tetragonal V2Ru (I4/mmm, tetragonal) / DFT-LDA / elastic constant C13 169.8 GPa / elastic constant C33 479.7 GPa / elastic constant C44 109.1 GPa / Poisson's ratio (Hill average) 0.312 / longitudinal speed of sound in a polycrystal 6.998 km/s / transverse speed of sound in a polycrystal 3.658 km/s
tetragonal InGeTe2 (P4/mmm, tetragonal) / SCAN (remark: doubtful: it includes the strain energy of another functional's geometry) / formation energy -0.15 eV per atom
WS3 (Pm-3m), -0.5% uniaxial strain along [111] / TM (remark: doubtful: the k-mesh, or the interpolation on it, may be too coarse) / energy relative to the unstrained cell 0.151 meV/atom / uniaxial stress, positive in tension -0.352 GPa
Ag2ScSbSe4 (Cmme) / PET-MAD-S 1.6 (machine-learned potential) / volume 23.0 Å³ per atom
rhombohedral In4Ga3As6Sb (R3m, rhombohedral) / r2SCAN meta-GGA / lattice constant a 4.237 Å / lattice constant c 72.76 Å / density 5.460 g/cm³ / mean distance to the nearest neighbour 2.556 Å
trigonal Cd2Zn4SeTe5 (P3m1, trigonal) / r2SCAN meta-GGA / volume 29.5 Å³ per atom
trigonal Zr3S4SeTe (P3m1, trigonal) / rev-vdW-DF2 / formation energy -1.51 eV per atom
Sc3Pd2Cu (P-3m1), on the lattice of Sc3Au2Cu / HSE06 hybrid DFT / calculated band gap 0.00 eV
rhombohedral PtNi3S6 (R3, rhombohedral) / r2SCAN meta-GGA / density of states within about 0.4 eV of the Fermi level 0.564 states/eV per atom
hexagonal MnCN2 (P-6m2, hexagonal), on the lattice of FeCN2 / HSE06 hybrid DFT (remark: doubtful) / calculated band gap 1.60 eV [experiment: unstrained MnCN2 (R-3m): band gap = 3.4 eV (powder, 295 K, N K-edge X-ray emission and absorption)]
NiAs-type BeTe (P6_3/mmc, hexagonal), at 20 GPa / HSE03 / calculated band gap 0.00 eV [experiment: BeTe (F-43m) at ambient pressure: band gap = 2.8 eV]
tetragonal MgZr2Mo (P4/mmm, tetragonal), +0.75% uniaxial strain along [001] / SOGGA11 (remark: doubtful: it relaxed to a cell whose proportions differ from the given one's by over 8%) / density of states within about 0.2 eV of the Fermi level 1.051 states/eV per atom / mean Fermi velocity 2.643 10⁵ m/s / energy relative to the unstrained cell 0.056 meV/atom / uniaxial stress, positive in tension 0.131 GPa
monoclinic HfTi2CrC4 (C2/m, monoclinic) / SOGGA / net magnetic moment 0.17 μB per atom
BaSrMg2In6 (C222) / r2SCAN meta-GGA / longest distance from Ba to its first shell of neighbours 3.962 Å
monoclinic K2Li2MoO4 (C2/m, monoclinic) / DFT (PBEsol) / mean distance from the K site to its 5 nearest neighbours 2.637 Å
cubic AsTe (Fm-3m, cubic) / HISS+SOC / density of states within about 0.2 eV of the Fermi level 0.445 states/eV per atom / mean Fermi velocity 16.46 10⁵ m/s
tetragonal RbSiTe2 (I4/mcm, tetragonal) / r2SCAN meta-GGA / volume 34.2 Å³ per atom
triclinic Nb3S5 (P1, triclinic) / r2SCAN meta-GGA / volume 18.4 Å³ per atom
orthorhombic CoPd4In (Cmmm, orthorhombic), on the lattice of AuPd4In / r2SCAN meta-GGA / density of states within about 0.2 eV of the Fermi level 0.385 states/eV per atom / spin polarisation near the Fermi level -13.57 % / shear modulus (Hill average) 37.04 GPa / Young's modulus (Hill average) 100.4 GPa / largest spin moment on one atom 2.280 μB / Poisson's ratio (Hill average) 0.356
tetragonal Cs2Ba2PAs (P4mm, tetragonal) / MACE-MPA-0 (machine-learned potential) / lowest optical phonon at the zone centre (negative if imaginary) 35.28 cm⁻¹
orthorhombic CdP2 (Pna2_1, orthorhombic), at 2 GPa / GLLB-SC / mean electron effective mass 0.53 electron masses
orthorhombic Al4CO4 (Cmc2_1, orthorhombic), +1.5% uniaxial strain along [001], other dimensions held / r²SCAN+D4 / calculated smallest direct gap 4.439 eV
rhombohedral LaCuSTe (R-3m, rhombohedral), on the lattice of YCuSTe / DFT (PBEsol) / mean distance to the nearest neighbour 2.627 Å / mean distance from the La site to its 4 nearest neighbours 2.735 Å
CoCu2Al4 (R-3m) / SevenNet-0 (machine-learned potential) / volume 13.8 Å³ per atom